DFT results

alpha-quartz O2Si (P3_221, #154), substitutional Nb impurity at the Si site, ground-state structure at each charge state q | HSE06 hybrid DFT (remark: the supercell may bias an open shell's anisotropy; not checked against measurements) | thermodynamic transition level ε(+1/0) relative to the valence band maximum at a hydrostatic volumetric strain of -1.5%: 4.699 eV | thermodynamic transition level ε(+1/0) relative to the valence band maximum at a hydrostatic volumetric strain of +1.5%: 4.675 eV | thermodynamic transition level ε(+1/0) relative to the valence band maximum under -2% biaxial strain in the (001) plane: 4.676 eV | thermodynamic transition level ε(+1/0) relative to the valence band maximum under +2% biaxial strain in the (001) plane: 4.694 eV | ε(+1/0) − E_VBM for the lowest-energy orientation under [100] uniaxial stress at -1% strain: 4.692 eV | ε(+1/0) − E_VBM for the lowest-energy orientation under [100] uniaxial stress at +1% strain: 4.684 eV
substitutional N at the Al site 2.1 Å below the Al/Ru-terminated RuAl(110) surface, N does not stay on-site when relaxed | rev-vdW-DF2 (remark: this method missed its lab check on pure metals; metastable, as a structure with a displaced host atom lies over 1 eV lower) | reaction energy of N-for-Al substitution by NH3 gas, with 3/2 H2(g) and solid Al as by-products: 4.27 eV | segregation energy relative to the equivalent site 4.2 Å below the surface (negative if this site is favored): -0.15 eV
perovskite-phase SrTiO3 with Ba occupying 3 of the Sr sites in 4 formula units, lowest arrangement found, (001) film clamped to the lattice of SrRuO3, space group P4mm, pseudocubic axes a ≤ b | DFT-LDA (remark: not checked against measurements; for one orientation of the dopants; omits the quantum motion that keeps real SrTiO3 non-polar; includes local shifts around the defects) | average a-axis polar displacement of titanium atoms: 0.000 Å | site-averaged Ti polar displacement δb: 0.000 Å | average polar displacement of Ti along c: 0.137 Å
reaction Si(CH3)(N(C(CH3)(NCH3))(CH3))* → Me-amd* + SiCH3* on Cu(111), Me-amd: N,N'-dimethylacetamidinate | RPBE//rev-vdW-DF2 | forward activation barrier from the adsorbed reactant: 0.53 eV
C (P6_3/mmc, #194), graphite-like structure, [0001] tensile loading, zero lateral and shear stresses | r²SCAN+rVV10 | small-strain Young's modulus: 42 GPa
(21-30)-plane 180° domain wall of wz-Zn0.667Mg0.333O, IDB*, kink density 1 per 2.5 cells, wall displacement via kink migration, single random-alloy realization, 216 sites | PBEsol on r²SCAN+rVV10 geometries (remark: not checked against measurements) | domain wall energy density: 172 mJ/m²
bis(1-dimethylamino-2-propoxo)nickel adsorbed on hydroxylated α-Al2O3(0001), with 15.3 bridging OH per nm², molecular adsorbate, areal density 0.73 nm⁻² | r²SCAN+rVV10 | shortest O-H···O hydrogen bond length, from surface H to acceptor O: 2.27 Å | largest Ni-O bond length change, adsorbed minus free molecule: 0.010 Å | largest Ni-N bond length change, adsorbed minus free molecule: 0.010 Å
isolated Na⁰–Ru⁰ atom pair, lowest-energy state found, with respect to the isolated atoms | scalar-relativistic LDA (remark: not checked against measurements) | interatomic potential at 0.5 Å: 948.8 eV | interatomic potential at 0.6 Å: 521.3 eV | interatomic potential at 0.7 Å: 308.2 eV | interatomic potential at 0.8 Å: 192.0 eV | interatomic potential at 0.9 Å: 123.3 eV | interatomic potential at 1 Å: 79.42 eV
clean Co(0001), reacted SiHCl3 (split into Cl2Si (on Co), H (on Co) and Cl (on Co)), adsorption density 1.19 nm⁻² | r²SCAN on r²SCAN+rVV10 geometries (remark: other products may be lower) | work function of the adsorbate-covered surface: 5.10 eV
an isolated pair of neutral Br and I atoms, lowest electronic state found, relative to the separate atoms | scalar-relativistic Hartree-Fock (remark: not checked against measurements) | interatomic potential at 2.2 Å: 0.059 eV | interatomic potential at 2.4 Å: -0.669 eV
amorphous indium gallium zinc oxide with an atomic ratio of In:Ga:Zn = 4:1:1, In atom (neighbours O at 2.07, 2.11, 2.16, 2.20 and 2.46 Å; nearest metal In at 3.05 Å; 2.33 Å from the defect) at an O vacancy (charge +1; the missing O was bonded to 4 In; nearest metals In at 2.2 Å, In at 2.3 Å, In at 2.5 Å, In at 2.7 Å and Ga at 3.3 Å) | LAK on r²SCAN geometries (remark: not checked against measurements; a learned potential made the glass; it may ionize in a larger cell; the isotropic part lacks core polarization; this form is never the stable one in HSE06) | Fermi contact term for ¹¹⁵In: 1261 MHz | ¹¹⁵In hyperfine coupling tensor principal component (smallest in magnitude): 1221 MHz | ¹¹⁵In hyperfine interaction along the principal axis of second-strongest coupling: 1222 MHz | principal value of A(¹¹⁵In) with the largest magnitude: 1340 MHz
gas-phase reaction GeH3(nPr) → GeH3 + nPr | PBE0-D3(BJ) | Ge-C bond length to the leaving ligand in the reactant: 1.952 Å | overall Wiberg-Mayer bond order between the leaving ligand and the rest of the complex: 0.94 | relaxed force constant of the bond that breaks: 255 N/m | Q_Bader(L), L = leaving ligand, reactant geometry: -0.34 e | unrelaxed electronic dissociation energy: 354 kJ/mol
dication [Co(N2H4)(H2O)5]²⁺ in water, octahedral, quartet, ligand bound by 1 amine N; ligand, in any protonation state: hydrazine | ωB97M-V/SMD//B3LYP-D4 with no outer waters | net atomic charge of cobalt from intrinsic atomic orbitals: 1.42 e | IAO-derived net charge of bound N2H4: 0.20 e | ⟨q_IAO⟩ of the H₂O ligands: 0.08 e | IAO partial charge of the most positively charged hydrogen atom: 0.436 e | spin population at the Co center: 2.79
bare m-WO3(001) surface, ordered monolayer of the sulfonic acid C8H18O3S (R-SO3H → RSO3* + H*, R = octyl, H* on a surface anion), packing density 1.84 molecules/nm², 1 per supercell | optB88-vdW on rev-vdW-DF2 geometries (remark: not checked against measurements; protons moved, so the layer isn't quite the equation's product) | ΔE_rxn per molecule (vs uncoated surface + gas, negative if favourable): -2.18 eV
amorphous indium gallium zinc oxide with an atomic ratio of In:Ga:Zn = 2:1:2, Zn atom (bonded to 4 O at 1.87 to 2.12 Å), non-defective cell, melt-quench realization 2 | HSE06 on r²SCAN geometries (remark: such values missed their lab check; a learned potential made the glass; the sign means little, as η is near 1) | nuclear quadrupole coupling constant C_Q of ⁶⁷Zn: -34.8 MHz
P42/nmc tetragonal HfO2 containing 3.12% gadolinium and 3.12% tantalum on the metal sites, stress-free, Hf30GdTaO64 SQS supercell, one configuration | r2SCAN meta-GGA (remark: the same calculation in r2SCAN+rVV10 missed its lab check; the tetragonal cell has distorted in this method) | energy referenced to the polar Pca21 structure: 69.9 meV per formula unit
InPPd5 (P4/mmm, #123), r2SCAN-optimized geometry | r²SCAN + Boltzmann transport with a constant relaxation time (remark: this method missed its lab check on Hall coefficients for a constant mean free path; a component's sign depends on the scattering that is assumed) | ordinary low-field Hall coefficient RH for B ∥ a at 295 K (negative for electrons): 2.32 ×10⁻¹⁰ m³/C | low-field ordinary RH (295 K, H ∥ c): 4.50 ×10⁻¹⁰ m³/C | direction-averaged ordinary low-field Hall coefficient RH at 295 K (negative for electrons): 3.04 ×10⁻¹⁰ m³/C
a-InGaZnO4 (cooling rate 3 K/ps), O atom (neighbours Ga at 1.90 Å (which has 4 O), In at 2.20 Å (7 O), In at 2.21 Å (6 O), In at 2.57 Å (6 O); 3.27 Å from the defect) at an O vacancy (charge 0; the missing O was bonded to 2 Ga and 1 Zn; nearest metals Ga at 1.4 Å, Zn at 1.4 Å, Ga at 2.1 Å, Zn at 3.5 Å and Zn at 3.6 Å), 1 eV broadening, energies calibrated against the measured ZnO peak | r²SCAN with a full core hole (remark: not checked against measurements; a learned potential made the glass) | O K-edge XANES peak height (absolute cross section, peak 1 of 4): 1.14 Mb | σ_peak (O K-edge, 2nd of 4 peaks): 1.02 Mb | photoabsorption cross-section σ at the 3rd of 4 O K-edge peaks: 0.95 Mb | O K-edge XAS intensity at the top of peak 4 of 4 (as a cross section): 0.34 Mb
amorphous indium gallium zinc oxide with an atomic ratio of In:Ga:Zn = 1:1:2, O atom (bonded to 2 Ga and 1 Zn; 3.01 Å from the defect) at interstitial H (charge +1; as a hydroxyl; nearest metals Ga at 2.4 Å, Ga at 2.6 Å, In at 2.8 Å, Zn at 3.1 Å and In at 3.3 Å) | HSE06 on r²SCAN geometries (remark: such values missed their lab check; a learned potential made the glass) | ¹⁷O C_Q: 4.17 MHz
gas-phase reaction SiH3N(C(CH3)(NCH3))(CH3) → SiHN(C(CH3)(NCH3))(CH3) + H2 | transition-state theory on ωB97M(2)//PBE0-D3(BJ) with Lindemann falloff (remark: the same calculation in ωB97M-V missed its lab check on main-group rates) | log₁₀ of the unimolecular rate constant k_uni (s⁻¹) at 300 °C in 100 Pa of N2: -9.1
Si-I, complex of In at a substitutional site and an interstitial Fe atom, charge +1, spin 2, about Cs symmetry, nucleus: Si with 4 Si at 2.34 to 2.35 Å, 4.83 Å from the atom with the most spin | DD-PBE0 on HSE06 geometries (remark: the isotropic part lacks core polarization) | ²⁹Si isotropic hf coupling (Axx + Ayy + Azz)/3: -1.54 MHz | anisotropic ²⁹Si hyperfine constant b (A∥ = a + 2b): -1.35 MHz
corundum-type Ga2O3, substitutional Sb impurity at the Ga site | HSE06 hybrid DFT (remark: the host's gap may be too narrow) | (+2/0) defect level above the top of the valence band: 3.89 eV | (+2/0) defect level below the bottom of the conduction band: 0.75 eV
Al (Fm-3m), Al vacancy, in a larger cell of 256 sites | r2SCAN meta-GGA (remark: this method missed its lab check on diffusion in compounds, but not in pure metals) | Em: 0.78 eV
substitutional Br on the Se site in freestanding 2H-WSe2 monolayer | r²SCAN+rVV10 (remark: not checked against measurements) | formation energy of the neutral defect relative to solid Br and solid Se: 1.84 eV
cleavage of the ZnF–Cl bond in gas-phase ZnFCl | r²SCAN-D4//ωB97X-D3(BJ) (remark: not checked against measurements) | BDE(0 K): 4.35 eV
gas-phase ligand-exchange intermediate (reactants ScCl3 + AlH3, products ScHCl2 + AlH2Cl), singlet, with both the reactant and the product bonds | r²SCAN-D4//ωB97X-D3(BJ) (remark: not checked against measurements) | 298 K enthalpy referenced to the isolated reactants: -151.5 kJ/mol
bare Ge(100) showing the p(2×2) buckled-dimer structure, reaction Hf(NEtMe)4 → Hf(NEtMe)3* + NEtMe* (dissociative adsorption), slab model with a 1.28 nm² lateral cell | RPBE//r²SCAN+rVV10 (remark: not checked against measurements) | reactant adsorption energy (negative if bound): 0.43 eV | energy of the product relative to the separated reactants: 0.45 eV | reaction energy relative to the separated reactants, product at the best site found: 0.67 eV
NbRhSi (Pnma, #62), c > a > b | r2SCAN meta-GGA | cell parameter a: 6.412 Å | cell parameter along the b axis: 3.748 Å | lattice parameter c: 7.306 Å; vs lab value: a = 6.376, b = 3.743, c = 7.283 Å (on the paper's own axes)
B2 AlNi (Pm-3m, #221), substitutional Pd impurity at the Al site | RPBE (remark: not checked against measurements) | trace of the relaxation volume tensor: 2.7 Å³ | rate of change of formation energy with (001) in-plane biaxial tensile strain: -17 meV/% | formation energy change per unit tensile strain under [100] uniaxial stress: -5 meV/%
C6* (chain) → CCCC* + C2* on Al/Co-terminated CoAl(110), chain-C6: a chain of bare carbon atoms | RPBE//rev-vdW-DF2 (remark: the barrier may be too low, as DFT didn't follow the whole path) | forward activation barrier from the adsorbed reactant: 1.66 eV
Al(CH3CH(CH2)CH3)Cl* → AlCl* + CH3CH(CH2)CH3* on the Al/Ir-terminated IrAl(110) surface | rev-vdW-DF2 (remark: this method missed its lab check) | forward activation barrier from the adsorbed reactant: 0.57 eV
glassy Si3N4, reaction Si-N + NH3 → Si-NH2 + H-N of one molecule with one Si-N bond, scission of a representative 1.74 Å bond, with 4 N around the attacked silicon and 3 Si around the leaving nitrogen, whose other bonds lie 109° and 130° from it | r²SCAN+rVV10 (remark: not checked against measurements; a learned potential made the glass; other bonds change too) | encounter complex energy relative to the infinitely separated molecule and glass: 1.31 eV